MS2 run on LaO6Sc2Y (#164), +1.5% isotropic strain within the (0001) plane finished: calculated smallest direct gap = 3.638 eV
HSE06 hybrid DFT run on ceria (CeO2) finished: calculated smallest direct gap = 3.764 eV [lab value: smallest direct gap 3.27 eV (cubic fluorite, powder, UV-vis absorption)]
GW (G0W0@PBE) run on α-quartz GeO2 (P3221) finished: calculated smallest direct gap = 5.909 eV [lab value: band gap 6.6 eV (hexagonal, quartz type)]
rVV10+U run on Cd2MgS5Zn2 (#160) finished: calculated smallest direct gap = 1.413 eV
HSE06@PBE run on Ga3In5Te8 (#5) finished: calculated smallest direct gap = 0.705 eV
GGA-PBEsol run on AlO3Sc (#161), under uniaxial strain of +1.2% in the [11-20] direction finished: calculated smallest direct gap = 4.692 eV
HSE06@PBE run on wurtzite AlSb, -0.75% isotropic strain within the (10-10) plane finished: calculated smallest direct gap = 1.510 eV [lab value: unstrained AlSb (zincblende, F-43m): smallest direct gap 2.22 eV (298 K, electroreflectance)]
mBJ run on Ge2PbTe3 (#164), -0.5% isotropic strain within the (0001) plane finished: calculated smallest direct gap = 0.670 eV
GGA-PBEsol run on AlTaO4 (C2/m), -2.25% uniaxial strain along [010] finished: calculated smallest direct gap = 4.440 eV
GW (G0W0@PBE) run on InN2Sc (#123), +3.6% uniaxial deformation along [110], cell otherwise fixed finished: calculated smallest direct gap = 0.773 eV
vdW-DF run on NbO4Y (#115), at 10 gigapascals finished: calculated smallest direct gap = 2.139 eV [lab value: NbO4Y (monoclinic fergusonite, C2/c) at ambient pressure: band gap 4.56 eV (powder, 300 K, diffuse reflectance)]
HSE06@PBE run on perovskite GaO3Y finished: calculated smallest direct gap = 5.615 eV